Simulation summary

We ran r²SCAN+rVV10 on BaGa2Si2As2 (R-3m, #166) and found that its volume per atom is 24 Å³ per atom.
In the lab, SnSb (Fm-3m) shows a volume of 28.79 Å³/atom (diffraction). When SnSb (R-3m, #166) is calculated with r²SCAN, the volume per atom is 29 Å³ per atom.
We ran r²SCAN+rVV10 on a (10-14)-oriented surface of LiBiSe2 (R-3m, #166) and found that its IP is 5.0 eV.
When CaMnAlF7 (P2/m, #10) is calculated with r²SCAN+U, the ΔHf is -3.7 eV/atom.
When 6H-GaP is calculated with r²SCANh, the magnetic moment per atom is 0.0 μB/atom.
When BeMoN2 (P6_3mc, #186) is calculated with r²SCAN+rVV10, the modulus of rigidity is 187 GPa and the E is 464 GPa.
When Zn4InPTe4 (R3m, #160) is calculated with HSE06+D3, the ΔHf is -0.5 eV/atom.
We ran PBE0 on ordered In0.5Al0.5F2 (Ima2, #46) and found that its volume per atom is 14 Å³ per atom.
We ran HSE on Cs8Cd9Te15 (Cm, #8) and found that its theoretical energy gap is 1.0 eV.
When WSiP3 (R3m, #160) is calculated with HSE, the theoretical energy gap is 0.9 eV.
We ran r²SCAN on Y2TeS2 (P-3m1, #164) and found that its magnetic moment per atom is 0.0 μB/atom.
When PdPtSe3 (P2/c, #13) is calculated with HSE, the theoretical energy gap is 0.0 eV.